Al₂PtIrMg₄ [P6̄m2, No. 187], at a pressure of 4 GPa / DFT-LDA / computed band gap: 0.0 eV
Np₂KTe₆ [Immm, No. 71], under biaxial strain of +3% in the (001) plane, other dimensions fixed / vdW-DF2 (remark: doubtful: the k-mesh, or the interpolation on it, may be too coarse) / net moment: 0.7 μB/atom
SnCu₂Te₃ [Imm2, No. 44] / PET-OMat-S (machine-learned potential) / volume: 29 Å³/atom
CuThPO [P4/nmm, No. 129] / DFT (PBEsol) / density of states within about 0.2 eV of the Fermi level: 0.058 states/eV per atom
Pt₃SnS₄Se₄ [P3m1, No. 156] / GFN1-xTB (tight binding) / volume: 18 Å³/atom
Al₂CuNi [P4/mmm, No. 123] / DFT (PBEsol) / elastic constant C13: 130.8 GPa / elastic constant C33: 183.0 GPa / elastic constant C44: 117.5 GPa / Poisson's ratio (Hill average): 0.299 / longitudinal speed of sound in a polycrystal: 6.416 km/s / transverse speed of sound in a polycrystal: 3.436 km/s
Al₂HgAgO₄ [P6̄m2, No. 187] / MACE-MPA-0 (machine-learned potential) / lowest optical phonon at the zone centre (negative if imaginary): 22.70 cm⁻¹
NiAgBa₂Sb₂ [P6̄m2, No. 187] / r2SCAN meta-GGA / volume: 30 Å³/atom
Y6NbS12 [R-3] / DFT (PBEsol) / volume: 23 Å³/atom
FeCd₂O₃Cl [P4/nmm, No. 129] / r2SCAN+D3(BJ) / energy of formation: -1.3 eV/atom
Ni₃Pd₂PtMnFe [Pm, No. 6] / DFT (PBEsol) / shortest distance from Fe to its first shell of neighbours: 2.561 Å / longest distance from Fe to its first shell of neighbours: 2.725 Å
WSnS₂Se₂ [P3̄m1, No. 164] / DFT-LDA (remark: doubtful: it includes the strain energy of another functional's geometry) / energy of formation: -0.4 eV/atom
GaAl2Sb3 [P63mc] / DFT (PBEsol) / energy of formation: -0.1 eV/atom
Ru₂NbTi₃ [P4/mmm, No. 123], cell parameters taken from Ti₃NbCo₂ / DFT (PBEsol) / elastic constant C33: 340.5 GPa / elastic constant C44: 101.5 GPa / Poisson's ratio (Hill average): 0.323 / longitudinal speed of sound in a polycrystal: 6.652 km/s / transverse speed of sound in a polycrystal: 3.401 km/s / elastic Debye temperature: 470.0 K
FeCo3Pt [P21/m], +0.75% biaxial strain in the (001) plane / r2SCAN meta-GGA / net moment: 1.7 μB/atom
Ga₄Au₃AgO₈ [R3̄m, No. 166] / MACE-MPA-0 (machine-learned potential) / bulk modulus: 128 GPa
Fe5Ir [Cmmm], at 2.5 GPa / DFT (PBEsol) / density of states within about 0.2 eV of the Fermi level: 0.942 states/eV per atom / spin polarisation near the Fermi level: 20.90 % / largest spin moment on one atom: 2.460 μB
ZnCu₂Ti [P4/mmm, No. 123] / DFT (PBEsol) / density: 7.654 g/cm³ / mean distance to the nearest neighbour: 2.568 Å / lattice constant a: 2.740 Å / lattice constant c: 6.943 Å / mean distance from the Ti site to its 12 nearest neighbours: 2.694 Å
SrB₂PtO₆ [R3̄, No. 148], under biaxial strain of -3.6% in the (0001) plane, other dimensions fixed / DFT (PBEsol) / mean electron mass: 2.15 m_e
titanium monosilicide [Pm3̄m, No. 221] / rMS-RPBEl / computed band gap: 0.0 eV; vs experiment: TiSi (Pnma): band gap 0 eV (metallic, no gap)
CdMg₇Si₄ [P4̄3m, No. 215] / PET-OMat-S (machine-learned potential) / energy of formation: -0.1 eV/atom
ZnMgRb₂F₆ [Fm3̄m, No. 225] / DFT (PBEsol) / computed band gap: 5.6 eV
SnPbCu₂La₂ [P6̄m2, No. 187] / DFT-LDA / density of states within about 0.2 eV of the Fermi level: 0.306 states/eV per atom
CdHgMgS₃ [P3m1, No. 156] / PET-MAD-S 1.6+D3(BJ) (machine-learned potential) / shear modulus (Hill average): 14.99 GPa / Young's modulus (Hill average): 41.47 GPa / elastic constant C11: 80.15 GPa / elastic constant C12: 53.47 GPa / elastic constant C13: 43.51 GPa / elastic constant C33: 92.76 GPa
Mg5Ag6Pb [Immm] / HSE06 hybrid DFT / density of states within about 0.4 eV of the Fermi level: 0.232 states/eV per atom
PdTiGe [Pnma, No. 62] / DFT (PBEsol) / volume: 15 Å³/atom; vs experiment: PdTiGe (P-62m): volume 15.52 Å³/atom (293 K, diffraction)
Co₄As₄Te₃Se [R3, No. 146] / B3PW91 / computed smallest direct gap: 1.701 eV
Hf₃Se₄Te₂ [C2/m, No. 12], at a pressure of 1.5 GPa / r2SCAN+D3(BJ) / volume: 26 Å³/atom
GeClF₃ [Cmc2₁, No. 36], at a pressure of 3 GPa / MS0 / mean electron mass: 0.61 m_e
FeNiLa₂Si₄ [Amm2, No. 38] / DFT (PBEsol) / density of states within about 0.2 eV of the Fermi level: 0.574 states/eV per atom / spin polarisation near the Fermi level: 13.31 % / largest spin moment on one atom: 0.894 μB
MnLi₂Cl₄ [I4̄, No. 82], parallel spin configuration / PBEsol+U / net moment: 0.7 μB/atom
AlRu₄Nb₂Ti [R3̄m, No. 166], under biaxial strain of +2% in the (0001) plane, other dimensions fixed / DFT (PBEsol) / density of states within about 0.2 eV of the Fermi level: 0.506 states/eV per atom / energy relative to the unstrained cell: 19.68 meV/atom / mean in-plane stress, positive in tension: 10.15 GPa